{"formula": "YGaAlN3", "sg": "No. 4", "xc": "PW91", "calculated bandgap [eV]": 2.46}
{"formula": "trigonal Se", "sg": "P3121", "measured": "shear modulus 9 GPa, Young's modulus 24 GPa, C11 18.6 GPa (trigonal, single crystal, 298 K), C12 7.1 GPa (hexagonal, single crystal, 300 K), C13 20.2 GPa (at room temperature, on a single crystal)", "xc": "PBEsol", "remark": "doubtful: it relaxed to a cell whose proportions differ from the given one's by over 8%", "isotropic shear modulus μ (Hill approximation) [GPa]": 20.44, "E_Hill [GPa]": 50.03, "elastic stiffness constant C11 [GPa]": 38.75, "elastic stiffness constant C12 [GPa]": 10.74, "elastic stiffness constant C13 [GPa]": 29.90}
{"formula": "Sb6STe8", "case": "isolated sheet", "xc": "LDA", "calculated bandgap [eV]": 0.53}
{"formula": "LiVF3", "sg": "No. 194", "xc": "HSE06", "remark": "not the ground state", "largest on-site spin moment [μB]": 2.263}
{"formula": "Al2TeSe", "sg": "No. 160", "xc": "vdW-DF-C09", "bulk elastic modulus [GPa]": 29}
{"formula": "alpha-cristobalite silicon(IV) oxide", "sg": "No. 92", "xc": "TPSS", "remark": "doubtful: it includes the strain energy of another functional's geometry", "E − E(C2/c) [meV/atom]": -0.21}
{"formula": "InSc2AlSe6", "sg": "No. 146", "xc": "MACE-MPA-0 (machine-learned potential)", "lowest optical phonon frequency at Γ (imaginary shown as negative) [cm⁻¹]": 52.83}
{"formula": "RbAuSe", "sg": "No. 63", "case": "(100) in-plane biaxial strain of +2.4%", "measured": "unstrained RbAuSe (Cmcm): volume 31.76 Å³/atom (diffraction)", "xc": "PW91", "atomic volume [Å^3/atom]": 36.9}
{"formula": "CsNaF2", "sg": "No. 123", "xc": "r2SCAN+D3(BJ)", "atomic volume [Å^3/atom]": 21.8}
{"formula": "MoSeS (molybdenum sulfoselenide)", "sg": "No. 164", "case": "(0001) in-plane biaxial strain of +1.2%", "measured": "MoSeS (P3m1): band gap 1.96 eV (film, 1 layer, 13 K, scanning tunnelling spectroscopy)", "xc": "GW (G0W0@LDA)", "remark": "doubtful: the step to a band edge, which was taken from another method's bands, may not hold here", "calculated bandgap [eV]": 1.09}
{"formula": "Mg3ZrHf2O9", "sg": "No. 123", "xc": "r²SCAN", "harmonic mean of the directional hole effective masses [m_0]": 1.699}
{"formula": "GeSi2N4", "sg": "P21/m", "case": "on the lattice of SnSi2N4", "xc": "HSE06@PBE", "calculated bandgap [eV]": 3.91}
{"formula": "Sn2SSe", "sg": "Cm", "xc": "rev-vdW-DF2", "energy difference ΔE with respect to the Pmn21 ordered configuration [meV/atom]": 0.742}
{"formula": "GaAlN2", "sg": "No. 156", "case": "-1.5% strain applied along the [1-100] axis", "xc": "PBEsol", "average lateral strain [%]": 0.377}
{"formula": "GaB4N3P2", "sg": "R3m", "case": "+2% biaxial strain in the (0001) plane", "xc": "GFN1-xTB (tight binding)", "atomic volume [Å^3/atom]": 10.0}
{"formula": "h-magnesium monoxide", "case": "(11-20) in-plane biaxial strain of -1.6%", "measured": "unstrained MgO (phase not stated): static permittivity 9.65 (298 K, 10 kHz to 1 MHz)", "xc": "PBE", "total (electronic + ionic) dielectric constant": 6.9}
{"formula": "Mn2CoNi", "sg": "Pmmm", "case": "+2.4% biaxial strain in the (010) plane, other dimensions held", "xc": "PBE", "average nearest-neighbor distance ⟨d_NN⟩ [angstrom]": 2.526, "distance from cobalt to the closest atom in its first coordination shell [angstrom]": 2.517, "longest center-to-vertex distance in the Co coordination polyhedron [angstrom]": 2.575}
{"formula": "TiSi (titanium monosilicide)", "sg": "No. 65", "xc": "PET-OMAD-S (machine-learned potential)", "atomic volume [Å^3/atom]": 14.1}
{"formula": "GaAl3N4", "sg": "No. 12", "xc": "PBEsol", "harmonic mean of the directional hole effective masses [m_0]": 0.508}
{"formula": "rock-salt PbSe", "sg": "Fm-3m", "case": "+0.8% uniaxial strain along [110]", "xc": "LDA", "lowest optical phonon frequency at Γ (imaginary shown as negative) [cm⁻¹]": 26.54}
{"formula": "SnSi2CGe2", "sg": "No. 44", "case": "(010) in-plane biaxial strain of -2.4%", "xc": "PET-OMAD-S (machine-learned potential)", "energy difference ΔE with respect to the unstrained lattice [meV/atom]": 13.15, "direction-averaged in-plane stress σ_ip (positive for tension) [GPa]": -4.726}
{"formula": "Ag2HBr", "sg": "No. 129", "xc": "HSE06@PBE", "calculated direct band gap [eV]": 2.067}
{"formula": "InGaAlN3", "sg": "No. 44", "xc": "revTPSS", "harmonic mean of the directional hole effective masses [m_0]": 0.541}
{"formula": "MgCd2SnO4", "sg": "No. 156", "xc": "MACE-MPA-0 (machine-learned potential)", "elastic stiffness constant C11 [GPa]": 95.79, "elastic stiffness constant C12 [GPa]": 62.90, "elastic stiffness constant C13 [GPa]": 75.75, "elastic stiffness constant C33 [GPa]": 163.0, "elastic stiffness constant C44 [GPa]": -20.29}